When tetragonal NiO<sub>4</sub>Ta(110) surface (No. 109) (7.0 Å thick layer) is calculated with DFT-PBEsol, the electron affinity is 6.94 eV.
We ran r²SCAN+D3(BJ) on Al substituting for Zn in hexagonal KSbZn (No. 187) (1 out of 8) (remark: doubtful: the moment doesn't fit the electron count, so bands are partly filled on this k-mesh) and found that its total spin moment m<sub>s</sub> of the cell is 0.778 Bohr magnetons and its highest spin magnetic moment among all atomic sites is 0.135 Bohr magnetons.
We ran BEEF-vdW on Bi substituting for Ge in tetragonal Ge<sub>2</sub>Mg<sub>6</sub>Sr (No. 123) (1 out of 8) and found that its substitution energy is 0.30 eV.
When Ge9Si7 (R3m) is calculated with hybrid DFT (HSE06), the calculated maximum gap around the Fermi energy is 0.911 eV and the calculated HOMO-LUMO gap is 0.911 eV.
We ran DFT-PBEsol on rhombohedral calcium nitride (No. 167) and found that its volume is 17.7 Å³/atom.
We ran hybrid DFT (HSE06) on a neutral Au antisite on the Mg site in rhombohedral Au<sub>4</sub>Mg<sub>2</sub>SrY (No. 166) (pure-element reservoirs, 32-atom supercell) (remark: doubtful: it includes the strain energy of another functional's geometry) and found that its defect formation energy is 0.27 eV.
When cubic IrV<sub>3</sub>(110) surface (No. 225) (8.4 Å thick layer) is calculated with optB88-vdW, the electron work function is 4.45 eV.
When trigonal AlGa<sub>2</sub>N<sub>3</sub> (No. 157) is calculated with hybrid DFT (HSE06), the calculated maximum gap around the Fermi energy is 3.927 eV and the calculated HOMO-LUMO gap is 3.927 eV. As measured, AlGa2N3 (alloy, P63mc) has a band gap of 4.09 eV (film, photoluminescence peak).
We ran r²SCAN+rVV10 on rhombohedral CCr<sub>2</sub>N<sub>4</sub>Ti<sub>3</sub> (No. 160) and found that its N(E) within ~0.4 eV of E<sub>F</sub> is 0.307 states/eV per atom, its spin polarization P close to the Fermi level is -2.81 % and its highest spin magnetic moment among all atomic sites is 2.441 Bohr magnetons.
When monoclinic Co<sub>3</sub>Ge<sub>2</sub>NiSi<sub>2</sub>Ti<sub>2</sub> (No. 5) is calculated with DFT (LDA), the N(E) within ~0.4 eV of E<sub>F</sub> is 0.773 states/eV per atom.
We ran r²SCAN+SOC on orthorhombic AuCaZn<sub>2</sub>(010) surface (No. 63) (9.9 Å thick layer) and found that its electron work function is 2.79 eV.
When Re substituting for Mg (site 1 of 2) in trigonal magnesium orthosilicate (No. 164) (1 out of 8) is calculated with MACE-MPA-0 (machine-learned potential), the substitution energy is 7.68 eV.
We ran hybrid DFT (HSE06) on hexagonal C<sub>2</sub>InNb<sub>4</sub>Ni(11-20) surface (No. 187) (7.8 Å thick layer) (remark: doubtful: it includes the strain energy of another functional's geometry) and found that its surface formation energy is 2.48 J m-2.
We ran hybrid DFT (HSE06) on V6IrAl (Pm-3) and found that its N(E) within ~0.4 eV of E<sub>F</sub> is 0.625 states/eV per atom.
We ran hybrid DFT (HSE06) on monoclinic CdMgTe<sub>3</sub>Zn (No. 8) and found that its shortest interatomic distance is 2.661 angstrom.
We ran DFT (LDA) on a neutral Na-on-Sn antisite (site 1 of 2) in NaLiSn2Br6 (R3) (30-atom cell) (remark: doubtful) and found that its total spin moment m<sub>s</sub> of the cell is 0.003 Bohr magnetons and its highest spin magnetic moment among all atomic sites is 0.001 Bohr magnetons.